NpSi (P21/m), +4.5% biaxial strain in the (100) plane, other dimensions held by PBEsol (remark: doubtful: this method may have relaxed the cell to another structure than the given one) -> nearest-neighbor distance averaged over all atoms 2.693 Å, shortest Np–X distance (X in the first shell) 2.905 Å, distance from Np to its farthest first-shell neighbor 3.110 Å
Cd4HgSe5 (No. 82) by LDA -> enthalpy of formation -0.5 eV/atom
Ga2Hf6C (No. 123) by rev-vdW-DF2 (remark: doubtful: it includes the strain energy of another functional's geometry) -> enthalpy of formation -0.4 eV/atom
YbCuGe (P63/mmc) by r2SCAN-L (remark: doubtful: it includes the strain energy of another functional's geometry) -> enthalpy of formation -0.6 eV/atom
C5H3Cl2HgI2P (No. 15) by LDA -> calculated band gap 1.6 eV
BiTlCuCs (No. 160) by MACE-MPA-0 (machine-learned potential) -> C44 9.77 GPa, Poisson's ratio (Voigt–Reuss–Hill average) 0.300, isotropic aggregate VP 2.036 km s⁻¹, aggregate shear-wave velocity VS 1.089 km s⁻¹, ΘD (elastic) 109.8 K
V12W2SiGe (Fm-3) by r2SCAN -> calculated band gap 0.0 eV
WVCN (No. 156) by PET-MAD-S 1.6 (machine-learned potential) -> C44 160.9 GPa, Poisson's ratio (Voigt–Reuss–Hill average) 0.317, isotropic aggregate VP 6.364 km s⁻¹, aggregate shear-wave velocity VS 3.296 km s⁻¹, ΘD (elastic) 515.6 K
Mo3Ni2O8 (No. 186) by PBEsol (remark: doubtful: a label or description may not fit the structure that was computed) -> electronic DOS in a window of about ±0.4 eV centered on the Fermi energy 0.412 states/eV per atom, spin polarization near the Fermi level -36.19 %, maximum site-projected spin moment 1.457 μ_B [lab value: ordered moment = 1.1 μB (hexagonal, polar honeycomb M2Mo3O8 type, single crystal, for Ni, 2 K, single-crystal neutron diffraction)]
SrCaAu4Sn4 (P4mm) by r2SCAN -> atomic volume 25 Å³ per atom
USiS (No. 129), biaxially strained by +2.4% in the (001) plane by LDA -> calculated band gap 0.0 eV
InGaAl10N10As2 (P1) by rMS-RPBEl -> electronic DOS in a window of about ±0.4 eV centered on the Fermi energy 0.037 states/eV per atom